Computed values

## La2AsSb(110) (space group P4/mmm, No. 123), 9.4 Å film
TASK results
electron affinity (EA): 3.1 eV

## Ni6Pd2Fe(010) (space group C2/m, No. 12), 3.6 Å film
HSE03 results
calculated energy band gap: 0.0 eV

## Ga3PtRu2 (space group P4/mmm, No. 123), neutral Ga-on-Ru antisite defect, 24-atom cell
HISS results
density of states within about 0.4 eV of the Fermi energy: 0.180 states/eV per atom

## Cu5YLa4 (space group P4/mmm, No. 123)
r²SCAN results
heat of formation: -0.1 eV per atom

## SrRh6GeAs3 (space group P-6m2), Sn substituting for As, 1 in 9
r²SCAN results
density of states within about 0.4 eV of the Fermi energy: 0.442 states/eV per atom

## CdHg3Se4 (space group I-42m), Zn substituting for Cd, 1 in 4
PBEsol results
substitutional energy: -0.1 eV

## Cu3IrMg4 (space group P4/mmm, No. 123)
r2SCAN-L results
density of states within about 0.4 eV of the Fermi energy: 0.377 states/eV per atom

## AlIrMo4Nb2 (space group Pm, No. 6), neutral Nb vacancy (site 1 of 2), 32-atom cell, from the pure elements
mBEEF results
remark: doubtful: it includes the strain energy of another functional's geometry
E_f: 3.4 eV

## r-BN
DD-r2SCANH results
calculated maximum gap around the Fermi energy: 6.555 eV
calculated energy gap between occupied and unoccupied states: 6.555 eV
experimental value: optical gap 5.95 eV (3-layer polytype, 8 K, micro-photoluminescence)

## NiInF6 (space group R-3, No. 148)
MACE-MPA-0 (machine-learned potential) results
remark: without LO-TO splitting
maximum zone-center phonon frequency (no LO-TO splitting): 483 cm^-1

## LaPtSb (space group P63mc), neutral La vacancy, 24-atom cell, from the pure elements
OFR2 results
remark: doubtful: the cell isn't fully relaxed
E_f: 4.6 eV

## Zr3In4 (space group P4/mbm)
WC results
calculated energy band gap: 0.0 eV